DFT results

Task: estimate the r2SCAN result for rhombohedral Sr$_2$Ca$_2$Ni$_{13}$ in #166.
Answer: bulk modulus B$_0$ 53 GPa

Q: What does PBEsol give for rhombohedral ZnTa$_2$O$_6$ in #146?
A: The V/N is 12.1 Å^3/atom.
In experiments on ZnTa2O6 (Pbcn), the volume is 11.32 Å³/atom (diffraction).

Q: What does r2SCAN give for triclinic Sc$_2$Ti$_6$TaN$_{11}$ in #2?
A: The formation enthalpy is -1.73 eV/atom.

Q: What does r²SCAN+rVV10 give for rhombohedral LiSc$_6$RhBr$_{12}$ in #148?
A: The formation enthalpy is -1.74 eV/atom.

Task: estimate the r2SCAN result for orthorhombic CaRh$_2$B$_2$(101) in #70.
Answer: electron work function 4.12 eV

Q: What does r2SCAN give for orthorhombic CaZn$_3$Al$_2$ in #65?
A: The net spin moment is 0.00 μ_B/atom.

Q: What does r2SCAN give for hexagonal YHfB$_3$Sb in #187?
A: The calculated E$_{gap}$ is 0.00 eV.

Task: estimate the r2SCAN result for tetragonal CuNi$_{14}$CoTh$_{16}$N$_{32}$ in #79.
Answer: modulus of elasticity in shear 91 GPa and E 234 GPa

Q: What does PBEsol give for hexagonal HfTa$_2$B$_6$ in #191?
A: The formation enthalpy is -0.84 eV/atom.

Q: What does r²SCAN+U+rVV10 give for monoclinic VO$_2$(OH) in #14?
A: The modulus of elasticity in shear is 35 GPa and the E is 82 GPa.

Task: estimate the r2SCAN result for ZnSiSb2 in I-42d.
Answer: net spin moment 0.00 μ_B/atom

Q: What does r2SCAN give for Ca5Sn2As6 in Pbam (elements: metals)?
A: The lowest antisite pair formation energy is 2.02 eV.

Task: estimate the r2SCAN result for tetragonal LaAl$_3$SiC$_4$ in #87.
Answer: V/N 12.4 Å^3/atom

Q: What does r2SCAN give for the (110) surface of Sr4Zn2TaSbO10F2 in Cm?
A: The surface energy is 1.03 J/m^2.

Task: estimate the HSE06 result for monoclinic CrWO$_6$ in #14.
Answer: calculated min. direct gap 3.70 eV, calculated SOC-corrected band gap 3.64 eV, theoretical density 3.84 g/cm3 and energy above the lowest-energy combination of other phases 130 meV per atom

Q: What does r2SCAN give for Pd2Be9Zn in P-4m2?
A: The V/N is 9.3 Å^3/atom.